Al2HgS4 (space group Fd-3m) by r2SCAN -> mean atomic volume 19.6 Å3/atom; vs lab value: Al2HgS4 (I-4): volume 22.07 Å³/atom (diffraction)
RuCoBa2O6 (space group I4/mmm) by r2SCAN -> density 6.84 g/cc, decomposition energy (negative if stable) 47 meV/atom, cohesive energy 5.26 eV/atom
WMnLaSrO6 (space group I-4) by r2SCAN+U -> density 7.09 g/cc, decomposition energy (negative if stable) 47 meV/atom
TiPb3O5 (space group P1) by DD-r2SCANH with spin-orbit coupling -> theoretical band-gap energy 3.98 eV
Ni2FeC6N6 (space group P-31m) by r2SCAN+rVV10 -> mean atomic volume 12.0 Å3/atom
TiPO4Cl (space group P4/nmm) by r2SCAN+rVV10 -> G-modulus 30.9 GPa, Young's modulus 75.9 GPa
PdNiNa2F6 (space group R3) by r2SCAN+U -> density 4.27 g/cc, decomposition energy (negative if stable) 21 meV/atom
Ir6FeMn3 (space group P4/mmm) by r2SCAN -> density 16.69 g/cc, decomposition energy (negative if stable) 38 meV/atom, cohesive energy 6.00 eV/atom, density of states at the Fermi level 0.67 per eV per atom
Lu2O3 (space group R-3c) by HSE06 -> theoretical band-gap energy 5.86 eV; vs lab value: Lu2O3 (Ia-3): band gap 5.5 eV (optical edge)
Co4CuLiO8 (space group F-43m) by r2SCAN -> site magnetic moment (max.) 0.54 Bohr magnetons, μ_0M_s 0.18 T, Fermi-level spin polarization magnitude 100 %
Si8SbAs (space group R3m) by r2SCAN+rVV10 -> E_form 0.03 eV/atom
Ni2Fe2H (space group P4/mmm) by PBE -> site magnetic moment (max.) 2.85 Bohr magnetons, μ_0M_s 1.55 T, Fermi-level spin polarization magnitude 52 %, min(E_non-FM) − E_FM 52 meV per magnetic atom
PbFCl-type GdOBr (space group P4/nmm) by PBE -> E_form -2.90 eV/atom
As4TeSeS3 (space group P-1) by r2SCAN+D4 -> magnetic moment 0.00 Bohr magnetons per atom
KC2N3 (space group P-6), non-spin-polarized by r2SCAN -> mean atomic volume 18.1 Å3/atom; vs lab value: KC2N3 (P21/c): volume 15.18 Å³/atom (diffraction)
Mn2KSe3 (space group C2/m) by r2SCAN+rVV10 -> site magnetic moment (max.) 3.99 Bohr magnetons, μ_0M_s 0.00 T
Ba2CeO4 (space group Imma) by r2SCAN -> density 5.43 g/cc, decomposition energy (negative if stable) 89 meV/atom, cohesive energy 5.93 eV/atom
TaK3Se6 (space group C2) by PET-MAD, harmonic (on a structure that the potential relaxed and DFT didn't) -> wavenumber of the lowest-lying q = 0 optical phonon computed with an ML potential (negative for an unstable mode) 27 cm-1, highest Γ-point phonon frequency without LO-TO splitting (machine-learning potential) 298 cm-1, lowest phonon frequency at cell-doubling wavevectors from a machine-learning potential (negative if imaginary) -16 cm-1, largest imaginary phonon frequency from a machine-learning potential (given as negative, 0 if none) -16 cm-1, phonon ω_max (MLIP) 298 cm-1
PtMn3C (space group P4/mmm) by r2SCAN -> density 9.74 g/cc, decomposition energy (negative if stable) 129 meV/atom, cohesive energy 4.84 eV/atom, density of states at the Fermi level 0.20 per eV per atom
mixed-valence perovskite AuCsBr3 by r2SCAN+rVV10 -> theoretical band-gap energy 0.42 eV; vs lab value: band gap 1.6 eV
Pb4O8BP (space group P2_1/c) by r2SCAN+rVV10 -> mean atomic volume 14.9 Å3/atom; vs lab value: volume 15.17 Å³/atom (296 K, diffraction)
PbBa8Ge3 (space group Pm) by r2SCAN+rVV10 -> magnetic moment 0.00 Bohr magnetons per atom
FeCoCa2O6 (space group P2_1/c) by r2SCAN+U -> density 4.54 g/cc, decomposition energy (negative if stable) 52 meV/atom, density of states at the Fermi level 0.02 per eV per atom
BiUTaO6 (space group P-1) by r2SCAN (remark: the magnetic order is undecided) -> site magnetic moment (max.) 1.70 Bohr magnetons, μ_0M_s 0.19 T, min(E_non-FM) − E_FM 1 meV per magnetic atom